DFT results

## MnTe<sub>2</sub> in P6<sub>3</sub>mc
MS-B86bl results
remark: doubtful: it includes the strain energy of another functional's geometry
formation enthalpy: -0.3 eV/atom
experiment: MnTe2 (Pa-3): formation enthalpy = -125 kJ/mol (at 298 K, from electromotive forces at 300–450 K)

## cubic Hf<sub>3</sub>N<sub>4</sub> in I-43d, +2.4% [111] uniaxial strain
HISS results
theoretical direct band gap: 2.458 eV
hole effective mass m<sub>h</sub>* harmonically averaged over directions: 0.541 m_0
ΔE vs. the undeformed cell: 5.307 meV/atom
uniaxial stress σ (positive in tension): 6.258 GPa
experiment: unstrained Hf3N4 (I-43d): band gap = 1.8 eV (at an unstated temperature, by x-ray absorption and emission)

## Co<sub>3</sub>Zn<sub>4</sub> in R-3m
GGA-PBEsol results
remark: without LO-TO splitting
highest Γ-point phonon frequency: 251 1/cm

## Rh<sub>5</sub>Mn in P-3m1
GGA-PBEsol results
formation enthalpy: 0.0 eV/atom

## Hf<sub>2</sub>SnV<sub>2</sub>Te<sub>10</sub> in P-3m1
PBEsol+SOC results
theoretical E<sub>gap</sub>: 0.0 eV

## IrCo<sub>6</sub>Ni<sub>5</sub> in Cmmm, +3% [001] uniaxial strain
PET-OMat-S (machine-learned potential) results
atomic volume: 11 Å^3/atom

## ordered YInSe<sub>0.5</sub>S<sub>2.5</sub> in Cm
B1WC results
theoretical E<sub>gap</sub>: 1.5 eV

## PtNi<sub>7</sub> in P-6m2
BLYP results
DOS within ~0.2 eV of E<sub>F</sub>: 1.868 states/eV per atom
spin polarization near the Fermi level: -79.69 %
highest spin moment of any atom: 0.673 μ_B